Computed values

Task: estimate the DFT (PBEsol) result for Sn2Au7Rb2Cs2 (No. 160).
Answer: volume 30.2 Å³ per atom

Q: What does Stillinger-Weber (force field) give for ZnCd5S2Se4 (R3)?
A: The volume is 25.8 Å³ per atom.

Task: estimate the DFT (PBEsol) result for WHfO4 (No. 65).
Answer: volume 11.9 Å³ per atom

Q: What does PET-OMAD-S (machine-learned potential) give for ScIn3Al2N6 (Cm)?
A: The volume is 13.5 Å³ per atom.

Measurements on Ni2Si (Pnma) find a volume of 10.87 Å³/atom (diffraction).
Q: What does DFT (PBEsol) give for dinickel silicide (Ni2Si) (No. 62)?
A: The volume is 10.6 Å³ per atom.

Q: What does PET-OMAD-S+D3(BJ) (machine-learned potential) give for InBi2Sb3Te9 (No. 8)?
A: The volume is 30.0 Å³ per atom.

Task: estimate the PET-OMat-S+D3(BJ) (machine-learned potential) result for HfNI (R-3m).
Answer: volume 20.3 Å³ per atom

Task: estimate the DFT (PBEsol) result for VNb2Si6 (No. 21).
Answer: volume 13.8 Å³ per atom

When GaTe (C2/m) is measured, the volume is 29.94 Å³/atom (diffraction).
Task: estimate the PET-MAD-S 1.6+D3(BJ) (machine-learned potential) result for monoclinic gallium monotelluride.
Answer: volume 30.3 Å³ per atom

Q: What does DFT (PBEsol) give for TaFeSn2O6 (No. 225) (remark: not the ground state)?
A: The volume is 12.5 Å³ per atom.

Task: estimate the MACE-MPA-0 (machine-learned potential) result for La4Zr3O12 (R-3).
Answer: volume 14.1 Å³ per atom

Task: estimate the DFT (PBE) result for ZrCe3O8 (No. 221).
Answer: volume 13.0 Å³ per atom

In experiments on CdTe (F-43m), the volume is 34.01 Å³/atom (diffraction).
Q: What does DFT (PBEsol) give for cubic cadmium(II) telluride (No. 216)?
A: The volume is 33.9 Å³ per atom.

Q: What does r2SCAN meta-GGA give for Au3Ga2Ba (No. 164)?
A: The volume is 22.4 Å³ per atom.

Q: What does r²SCAN+D4 give for Ga3InSe4 (No. 11)?
A: The volume is 25.9 Å³ per atom.

In the lab, NiSi (Pnma) shows a volume of 12.15 Å³/atom (diffraction).
Q: What does DFT (PBE) give for B20 nickel monosilicide (No. 198)?
A: The volume is 11.5 Å³ per atom.